{"compound": "AlBiFe2O6", "space_group": "R3, #146", "system": "(0001) in-plane biaxial strain of -4.5%, no out-of-plane cell relaxation", "method": "PBE", "net magnetic moment μ [μ_B/atom]": 0.00}
{"compound": "InN3Sc2", "space_group": "P4/mmm, #123", "method": "PET-MAD-S 1.6 (machine-learned potential)", "Voigt–Reuss–Hill shear modulus [GPa]": 134.4, "VRH-averaged elastic modulus E [GPa]": 326.9, "elastic stiffness coefficient c11 [GPa]": 393.6, "elastic stiffness coefficient c12 [GPa]": 70.73, "elastic stiffness coefficient c13 [GPa]": 116.0, "elastic stiffness coefficient c33 [GPa]": 332.9}
{"compound": "beta-gallium(III) nitride", "system": "(001) in-plane biaxial strain of +2.4%, no out-of-plane cell relaxation", "method": "MACE-MPA-0 (machine-learned potential)", "strain energy per atom [meV atom⁻¹]": 14.02, "average of the two in-plane principal stresses (tension taken as positive) [GPa]": 7.720}
{"compound": "N8Si3Zr3", "space_group": "R3, #146", "method": "TPSS", "hole effective mass m_h* harmonically averaged over directions [mₑ]": 1.971}
{"compound": "rock-salt SnTe", "space_group": "Fm-3m", "expt.": "bulk modulus 44.7 GPa (cubic, single crystal, 150 K, from single-crystal elastic constants)", "method": "AM05", "incompressibility [GPa]": 45}
{"compound": "NbO8TiV2", "space_group": "Cmm2, #35", "system": "-3% [001] uniaxial strain", "method": "PBEsol", "theoretical energy band gap [eV]": 0.00}
{"compound": "ferroelectric sodium nitrite", "expt.": "optical gap 3.14 eV (293 K)", "method": "LDA", "theoretical E_g^dir [eV]": 2.487}
{"compound": "CdPbSeTe", "space_group": "P3m1, #156", "method": "PBE", "heat of formation [eV/atom]": -0.39}
{"compound": "Ag3Cl5Cu2", "space_group": "C2/m, #12", "system": "-3% (010) biaxial strain", "method": "PBEsol", "theoretical energy band gap [eV]": 0.59}
{"compound": "bismuth antimonate (BiSbO4)", "space_group": "Cmmm, #65", "system": "+1.6% [001] uniaxial strain", "expt.": "unstrained BiSbO4 (C2/c): volume 12.86 Å³/atom (293 K, diffraction)", "method": "PBE+D3", "mean atomic volume [Å^3/atom]": 15.0}
{"compound": "AlAs2In2P", "space_group": "Imm2, #44", "method": "r2SCAN", "electron band mass [mₑ]": 0.08}
{"compound": "Co11Pd3", "space_group": "P3m1, #156", "system": "+2.4% (0001) biaxial strain", "method": "PBEsol", "theoretical energy band gap [eV]": 0.00}
{"compound": "Pb3Si5", "space_group": "Amm2", "method": "PBE", "mean density of states in a window of roughly ±0.2 eV centred on E_F [states/eV per atom]": 0.262}
{"compound": "scheelite-type zirconium germanate", "expt.": "a = 4.871, c = 10.57 Å (scheelite)", "method": "PBEsol", "a-axis lattice constant [Å]": 4.868, "length of lattice vector c [Å]": 10.54, "density ρ [g/cm3]": 6.059, "average nearest-neighbour interatomic distance [Å]": 1.840, "minimum distance from O to its nearest neighbors [Å]": 1.781, "d_max from O to its first coordination shell [Å]": 1.781}
{"compound": "Pb2Hg2Se3Te", "space_group": "Pm", "method": "MACE-MPA-0 (machine-learned potential)", "wavenumber of the lowest-lying optical phonon at the Brillouin zone centre (negative if imaginary) [cm^-1]": 16.31}
{"compound": "O8ScSi2Ta", "space_group": "I-4m2, #119", "system": "-1% [001] uniaxial strain", "method": "HSE06", "theoretical E_g^dir [eV]": 5.481}